{"formula": "CuSbPBr", "sg": "P3m1", "xc": "PBE+D3(BJ)", "lowest q = 0 optical phonon frequency ν_opt (minus sign if imaginary) [cm^-1]": 33.41}
{"formula": "InAl3P2As2", "sg": "Pm, no. 6", "case": "(001) plane strained biaxially by +0.8%", "xc": "DFT-HSE06", "theoretical minimum direct band gap [eV]": 1.865}
{"formula": "GeSiN2O", "sg": "P21, no. 4", "case": "(100) plane strained biaxially by +1%", "xc": "DFT (LDA)", "mean atomic volume [Å³ per atom]": 12.8}
{"formula": "W2SO9", "sg": "Cmmm, no. 65", "xc": "vdW-DF2", "remark": "doubtful", "electronic density of states near the Fermi level (within about 0.4 eV) [states/eV per atom]": 0.156}
{"formula": "L12 YTl3", "xc": "DFT-PBE", "mean atomic volume [Å³ per atom]": 27.5, "measured": "volume 25.63 Å³/atom (diffraction)"}
{"formula": "SrCaHf2O6", "sg": "P4/mmm, no. 123", "xc": "HSE06@PBE", "theoretical electronic band gap [eV]": 5.51}
{"formula": "Hf2NbTa2C5", "sg": "Imm2, no. 44", "case": "[100]–[001] shear strain: +1.5%", "xc": "DFT-PBE", "strain energy per atom [meV per atom]": 2.163, "stress in shear [GPa]": 3.911}
{"formula": "Re2SSe3", "sg": "P-3m1, no. 164", "xc": "PBE+D3(BJ)", "electronic density of states near the Fermi level (within about 0.4 eV) [states/eV per atom]": 0.666, "arithmetic mean of the Voigt and Reuss shear moduli [GPa]": 36.55, "Young's modulus E in the Hill approximation [GPa]": 89.04, "elastic stiffness constant C11 [GPa]": 140.0, "elastic stiffness constant C12 [GPa]": -0.32, "elastic stiffness constant C13 [GPa]": 32.85}
{"formula": "Ba3B2V3O12", "sg": "P-62m, no. 189", "xc": "PBE+U", "net magnetic moment μ [Bohr magnetons per atom]": 0.15}
{"formula": "Pd2RuNiGe2", "sg": "P-6m2, no. 187", "xc": "DFT-PBEsol", "electronic density of states near the Fermi level (within about 0.2 eV) [states/eV per atom]": 0.558}
{"formula": "Ta2WCo9", "sg": "R3m, no. 160", "xc": "WC", "remark": "doubtful: it includes the strain energy of another functional's geometry", "enthalpy of formation [eV/atom]": -0.24}
{"formula": "PbGeS4", "sg": "Cmmm, no. 65", "xc": "DFT-PBE", "remark": "without LO-TO splitting", "highest optical phonon frequency at Γ [cm^-1]": 303}
{"formula": "bcc gold", "xc": "DFT-r2SCAN", "electronic density of states near the Fermi level (within about 0.2 eV) [states/eV per atom]": 0.273, "average Fermi velocity [10⁵ m/s]": 14.64}
{"formula": "ErCoAgB2", "sg": "I-4m2, no. 119", "xc": "DFT-PBEsol", "net magnetic moment μ [Bohr magnetons per atom]": 0.53}
{"formula": "Cs3BiSbBr9", "sg": "P3m1", "case": "+1.12% shear strain between [11-20] and [1-100]", "xc": "DFT-PBEsol", "theoretical electronic band gap [eV]": 2.08}
{"formula": "KF", "sg": "Fm-3m", "case": "at 7.5 GPa", "xc": "DFT-r2SCAN", "electron band mass [mₑ]": 0.53}
{"formula": "rock-salt RbH", "sg": "Fm-3m", "case": "-3% biaxial strain in the (001) plane", "xc": "DFT-PBEsol", "theoretical electronic band gap [eV]": 2.63, "measured": "unstrained RbH (Fm-3m): optical gap 4.91 eV (at an unstated temperature, by optical transmission)"}
{"formula": "Ga2AlBAs4", "sg": "Pm, no. 6", "case": "uniaxially strained by +0.75% along [100]", "xc": "MACE-MPA-0 (machine-learned potential)", "strain energy per atom [meV per atom]": 0.281, "uniaxial stress (+ tensile, − compressive) [GPa]": 0.566}
{"formula": "MgZn2O3", "sg": "I-4m2, no. 119", "xc": "rigid-ion Morse (force field)", "remark": "without LO-TO splitting", "highest optical phonon frequency at Γ [cm^-1]": 657}
{"formula": "Pb2NbTiO6", "sg": "P4/mmm", "case": "+3.6% biaxial strain in the (110) plane, other dimensions held", "xc": "DFT (LDA)", "mean nearest-neighbour distance [angstrom]": 2.164, "shortest Ti–neighbor distance in the first coordination shell [angstrom]": 2.013, "longest Ti–neighbour distance in the first coordination sphere [angstrom]": 2.037}
{"formula": "brucite (MgH2O2)", "case": "[0001]–[1-100] shear strain: +2.25%", "xc": "PBE+D3(BJ)", "strain energy per atom [meV per atom]": 0.364, "stress in shear [GPa]": 0.650}
{"formula": "VSnPtSe6", "sg": "P3m1, no. 156", "case": "uniaxially strained by +1.5% along [11-20]", "xc": "rev-vdW-DF2", "a [angstrom]": 3.718, "lattice parameter c [angstrom]": 16.83, "crystal density [g/cm^3]": 6.845, "mean nearest-neighbour distance [angstrom]": 2.593, "shortest V–neighbor distance in the first coordination shell [angstrom]": 2.551, "longest V–neighbour distance in the first coordination sphere [angstrom]": 2.585}
{"formula": "Hf2Zr2C3N", "sg": "R-3m, no. 166", "case": "(0001) plane strained biaxially by -1%", "xc": "DFT-PBEsol", "electronic density of states near the Fermi level (within about 0.2 eV) [states/eV per atom]": 0.164, "strain energy per atom [meV per atom]": 4.464, "average in-plane stress (tensile positive) [GPa]": -5.710}
{"formula": "lithium orthozirconate (Li4ZrO4)", "sg": "Cmcm, no. 63", "xc": "DFT-PBEsol", "crystal density [g/cm^3]": 3.189, "mean nearest-neighbour distance [angstrom]": 1.950, "a [angstrom]": 8.166, "b [angstrom]": 7.315, "lattice parameter c [angstrom]": 6.381, "average distance from the Zr site to its 4 nearest neighbors [angstrom]": 1.976, "measured": "Li4ZrO4 (monoclinic, Cc): density 3.86 g/cm³"}